DFT results

Formula & Space group & Case & Method & Remark & top zone-centre optical mode [cm^-1] & expt. \\
\hline
Cs1 I6 In2 La1 & R3, #146 & +1.6% biaxial (0001) strain at constant perpendicular cell length & r2SCAN & without LO-TO splitting & 124 & - \\
Al$_{4}$Ag & I4/mmm, tetragonal & - & PBEsol & without LO-TO splitting & 321 & - \\
Sn4CdSeTe4 & R3m & on the lattice of Sn4GeSeTe4 & r2SCAN & without LO-TO splitting & 145 & - \\
CsLiCu2Br4 & I222 & +1% uniaxial strain along [100], other dimensions held & PBEsol & without LO-TO splitting & 311 & - \\
In2Al2P3As & R3m & -1.5% biaxial strain in the (0001) plane & HSE06 & without LO-TO splitting & 449 & - \\
Nb$_{5}$Mn$_{2}$ & R-3m, rhombohedral & - & r2SCAN & without LO-TO splitting & 265 & - \\
infinite-layer CuSrO$_{2}$ & - & [110]–[001] shear strain: +2.25% & HSE06 & without LO-TO splitting & 511 & unstrained CuSrO2 (Cmcm): highest zone-centre phonon = 580 cm⁻¹ (single crystal, polarized far-infrared reflectivity fit) \\
PbNiRhCd & F-43m, cubic & - & HISS & without LO-TO splitting & 168 & - \\
alpha′-InAg$_{3}$ & - & [110]–[001] shear strain: +1.8% & r2SCAN & without LO-TO splitting & 148 & - \\
NbSi$_{5}$Mo$_{2}$Ru$_{4}$ & I4/mmm, tetragonal & - & PBEsol & without LO-TO splitting & 373 & - \\
Ag$_{8}$TeF$_{6}$ & R-3, rhombohedral & - & PBEsol & without LO-TO splitting & 318 & - \\
IrCrTa$_{2}$ & P4/mmm, tetragonal & under an applied pressure of 16 GPa & PBEsol & without LO-TO splitting & 295 & - \\
Ga$_{2}$Al$_{2}$SbAs$_{3}$ & Pmm2, orthorhombic & (001) biaxial strain, ε = +0.75% & r2SCAN & without LO-TO splitting & 372 & - \\
ZnLa$_{2}$Mg & P4/mmm, tetragonal & - & vdW-DF2 & without LO-TO splitting & 179 & - \\
CuAl2-type CuIn$_{2}$ & - & - & PET-OMAD-S (machine-learned potential) & without LO-TO splitting & 166 & - \\
LaBaS$_{2}$F & P4/nmm, tetragonal & (100) biaxial strain, ε = -0.5% & HSE06 & without LO-TO splitting & 378 & - \\